DFT results

Zr3Ga2 [P4/mbm], -0.75% biaxial strain in the (001) plane by PBEsol -> V/N 19.2 Å^3/atom; vs experiment: unstrained Zr3Ga2 (P4/mbm): volume 19.94 Å³/atom (diffraction)
Mo6PtAl [Pm-3, cubic], +1.5% [111] uniaxial strain by PBEsol -> calculated energy gap 0.00 eV
MoFeAl6 [C2/m, monoclinic], -2.4% biaxial strain parallel to (100) by LDA -> V/N 13.2 Å^3/atom
BiVSe4 [P-6m2, hexagonal], +1.5% shear deformation between [11-20] and [0001] by PBE+D3(BJ) -> mean density of states in a window of roughly ±0.2 eV centred on EF 0.527 states/eV per atom, electron spin polarization in an energy window around EF -8.03 %, maximum local spin moment 0.992 μ_B, energy relative to the unstrained structure -0.005 meV per atom, shear stress component -0.015 GPa
BaZn2Sn2 [P4/nmm, tetragonal], +2% biaxial strain parallel to (001) by PBE+D3(BJ) (remark: doubtful) -> mean density of states in a window of roughly ±0.2 eV centred on EF 0.323 states/eV per atom
fcc calcium [Fm-3m, cubic] by RPBE -> V/N 42.4 Å^3/atom; vs experiment: volume 43.63 Å³/atom (299 K, diffraction)
InBN2 [P-6m2, hexagonal] by MACE-MPA-0 (machine-learned potential) (remark: doubtful: it includes the strain energy of another functional's geometry) -> formation energy from the elements 1.23 eV/atom
TaFeSb [F-43m, cubic], in the unit cell of VFeSb by MACE-MPA-0 (machine-learned potential) (remark: without LO-TO splitting) -> highest phonon wavenumber at q = 0 (without LO–TO splitting) 238 cm⁻¹
zinc silicon nitride (ZnSiN2) [R3m, rhombohedral], -0.75% [11-20] uniaxial strain by PBEsol -> a-axis lattice constant 3.059 angstrom, lattice parameter c 15.51 angstrom, density ρ 4.839 g/cm3, average nearest-neighbour interatomic distance 1.776 angstrom, shortest N–X distance (X in the first shell) 1.653 angstrom, longest N–neighbour distance in the first coordination sphere 2.092 angstrom
monoclinic aluminium niobate [C2/m, monoclinic], +4.5% equibiaxial strain in (100), other strain components zero by optB86b-vdW -> CBM effective mass 1.65 m₀
CdHgS2 [P3m1, trigonal], +1.5% equibiaxial strain in (0001), other strain components zero by PET-OMAD-S (machine-learned potential) -> energy relative to the unstrained structure 4.530 meV per atom, half-trace of the in-plane stress tensor (compression negative) 1.879 GPa
Li2PbSi [P6_3/mmc, hexagonal] by MACE-MPA-0 (machine-learned potential) -> V/N 22.9 Å^3/atom
Zr3N [R-3c], -0.75% biaxial strain in the (0001) plane by PBEsol -> a-axis lattice constant 5.569 angstrom, lattice parameter c 15.65 angstrom, density ρ 6.820 g/cm3, average nearest-neighbour interatomic distance 2.240 angstrom, shortest N–X distance (X in the first shell) 2.240 angstrom, longest N–neighbour distance in the first coordination sphere 2.240 angstrom
GeSi3 [R3m, rhombohedral], -0.75% biaxial strain parallel to (0001) by LDA -> lowest zone-centre optic mode frequency (negative when imaginary) 94.71 cm⁻¹
ScIn2AlO6 [R3, rhombohedral], +2.4% equibiaxial strain in (0001), other strain components zero by MACE-MPA-0+D3(BJ) (machine-learned potential) -> energy relative to the unstrained structure 17.71 meV per atom, half-trace of the in-plane stress tensor (compression negative) 9.771 GPa
HfNbSiGeO8 [Cm, monoclinic] by r2SCAN (remark: doubtful: it includes the strain energy of another functional's geometry) -> formation energy from the elements -2.66 eV/atom